Calculated properties

rev-vdW-DF2 gives Ge3Sc2Se2Te4 (R3m) a mean atomic volume of 26.7 Å³/atom.
PBEsol predicts that Y4CoIrPd (P2/m) has a mean atomic volume of 21.6 Å³/atom.
PBEsol predicts that CuPTe3 (P42/mnm) (-0.75% biaxial strain in the (001) plane) has a mean atomic volume of 26.1 Å³/atom.
SevenNet-l3i5 (machine-learned potential) predicts that Au$_{3}$VS$_{3}$Te (R3m) has a mean atomic volume of 29.1 Å³/atom.
LDA gives C$_{8}$H$_{6}$Se$_{2}$ (P2$_{1}$/c) (under an applied pressure of 1 GPa) a mean atomic volume of 10.5 Å³/atom.
MACE-MPA-0 (machine-learned potential) predicts that FePbGe (P4/mbm) has a mean atomic volume of 18.9 Å³/atom.
LDA predicts that PtCu$_{3}$Al$_{3}$ (R3m) has a mean atomic volume of 13.2 Å³/atom.
PBEsol gives Ga$_{4}$Al$_{3}$As$_{7}$ (R3) (under an applied pressure of 2 GPa) a mean atomic volume of 22.2 Å³/atom.
SevenNet-0 (machine-learned potential) predicts that AgAu$_{3}$O$_{4}$ (P$\bar{1}$) (P$\bar{1}$-type order, 43% pairs of dissimilar atoms) has a mean atomic volume of 16.3 Å³/atom.
LAK gives Mg2ScNbO6 (Fm-3m) a mean atomic volume of 13.0 Å³/atom.
HSE06 gives Bi$_{2}$SO$_{5}$ (P1) (under an applied pressure of 7.5 GPa) a mean atomic volume of 12.9 Å³/atom.
PBEsol gives IrMn$_{7}$ (Fm$\bar{3}$m) (+0.5% [001] uniaxial strain) a mean atomic volume of 10.9 Å³/atom.
r2SCAN gives Cs$_{3}$NaNb$_{4}$O$_{12}$ (Im$\bar{3}$m) a mean atomic volume of 13.6 Å³/atom.
r2SCAN predicts that Sc3InGa2Al4Sb10 (C2) has a mean atomic volume of 31.8 Å³/atom.
r2SCAN gives SrP$_{3}$ (C2/m) (under an applied pressure of 2 GPa) a mean atomic volume of 21.5 Å³/atom.
LDA gives hcp Ta a mean atomic volume of 17.6 Å³/atom. In experiments on Ta (P-421m), the volume is 18.34 Å³/atom (diffraction).
PBEsol predicts that ZnIn$_{3}$AsTe$_{4}$ (P1) has a mean atomic volume of 31.8 Å³/atom.
r2SCAN+SOC gives Pt$_{5}$CdSi (P4/mmm) a mean atomic volume of 15.8 Å³/atom.
r2SCAN predicts that VFeIrNi (Pmmm) (-0.5% isotropic strain within the (001) plane) (remark: doubtful) has a mean atomic volume of 12.4 Å³/atom.
PBEsol gives RuP (Pnma) a mean atomic volume of 13.2 Å³/atom.
PBEsol predicts that Zr3Nb4N7 (R-3m) (at 6 GPa) has a mean atomic volume of 10.8 Å³/atom.
PBEsol predicts that TiMoAs2 (Pmc21) (-2% uniaxial strain along [001]) has a mean atomic volume of 16.1 Å³/atom.
PBEsol predicts that HfPd8 (I4/mmm) (+3% uniaxial strain along [001]) has a mean atomic volume of 15.1 Å³/atom.
r2SCAN gives PbSnBeSe$_{3}$ (P2$_{1}$/m) a mean atomic volume of 28.2 Å³/atom.